First-principles data

Within GGA-PBE, V5Si3 (I4/mcm) is found to have a lattice constant a of 9.396 Å and a c-axis lattice parameter of 4.730 Å. When it is measured, a = 9.428, c = 4.75 Å (T1, tetragonal).

cubic SiP$_2$O$_7$ (Pa$\bar{3}$) was studied in rev-vdW-DF2, where its average volume per atom equals 11.3 Å^3/atom. When SiP2O7 (P21/c) is measured, the volume is 11.01 Å³/atom (diffraction).

L21 Ru$_2$VSi was studied in r2SCAN0 (remark: in its own antiferromagnetic order), where its magnetic moment equals 0.00 μB/atom.

Within r²SCAN, orthorhombic RbY(TeO$_3$)$_2$ (Pnma) is found to have an average volume per atom of 18.2 Å^3/atom. In the lab, it shows a volume of 17.90 Å³/atom (298 K, diffraction).

marcasite-type FeSe$_2$ (Pnnm) was studied in r2SCAN0, where its K$_0$ equals 100 GPa. As measured, FeSe2 (Pnnm) has a bulk modulus of 114.1 GPa (marcasite type (ferroselite), single crystal, 298 K, third-order Birch-Murnaghan fit, pressure derivative fixed at 4.6, X-ray diffraction under pressure).

Within r2SCAN+rVV10, antifluorite Na$_2$S (Fm$\bar{3}$m) is found to have an elastic stiffness coefficient c$_{33}$ of 58.9 GPa, an elastic stiffness coefficient c$_{44}$ of 19.7 GPa and an elastic stiffness coefficient c$_{66}$ of 19.7 GPa. Measurements on it find a C44 of 21.3 GPa (antifluorite).

Within revPBE, CoSb2O6 (P42/mnm) (remark: in its own antiferromagnetic order) is found to have a magnetic moment of 0.00 μB/atom.

hexagonal NbMn$_2$ (P6$_3$/mmc) was studied in vdW-DF2 (remark: in its own antiferromagnetic order), where its magnetic moment equals 0.00 μB/atom.

Within PBE0, bismuth zinc oxyborate (#32) is found to have a calculated E$_g$ of 4.46 eV. As measured, Bi2ZnB2O7 (phase not stated) has a band gap of 3.03 eV.

Within HSEsol, α-NbO$_2$ (I4$_1$/a) is found to have a Debye temperature T$_D$ of 606 K. As measured, it has a Debye temperature of 597 K (from elastic constants, from low-temperature ultrasonic elastic constants).

Within vdW-DF3-opt2, hexagonal In$_2$BP$_3$O$_{12}$ (P6$_3$/m) is found to have an average volume per atom of 12.6 Å^3/atom. Experimentally, In2BP3O12 (P63/m) has a volume of 12.42 Å³/atom (293 K, diffraction).

orthorhombic LaAu (Pnma) was studied in AM05, where its lattice constant a equals 7.520 Å, its unit cell dimension b equals 4.814 Å and its c-axis lattice parameter equals 5.870 Å. In the lab, LaAu (Pnma) shows a = 7.605 Å (single crystal, 295 K, single-crystal X-ray diffraction, on the paper's own axes).

orthorhombic LaNi$_{12}$B$_6$ (Cmc2$_1$) was studied in HSE, where its Ni spin magnetic moment m$_s$ equals 0.55 Bohr magnetons.

Within r2SCAN+D4, alpha-TeO$_2$ (P4$_1$2$_1$2) is found to have a lattice constant a of 4.806 Å and a c-axis lattice parameter of 7.646 Å. Experiment gives TeO2 (P41212) a = 4.79 Å (α (paratellurite), single crystal).

cubic Ce$_3$Pd$_3$Bi$_4$ (I$\bar{4}$3d) was studied in optB88-vdW, where its lattice constant a equals 10.060 Å. When it is measured, a = 10.058 Å (cubic Y3Sb4Au3 type, XRD).

Within PBE+D3, A-type Pr2O3 (P-3m1) is found to have a lattice constant a of 3.889 Å and a c-axis lattice parameter of 6.078 Å. As measured, Pr2O3 (P-3m1) has a = 3.85, c = 6 Å (powder X-ray diffraction).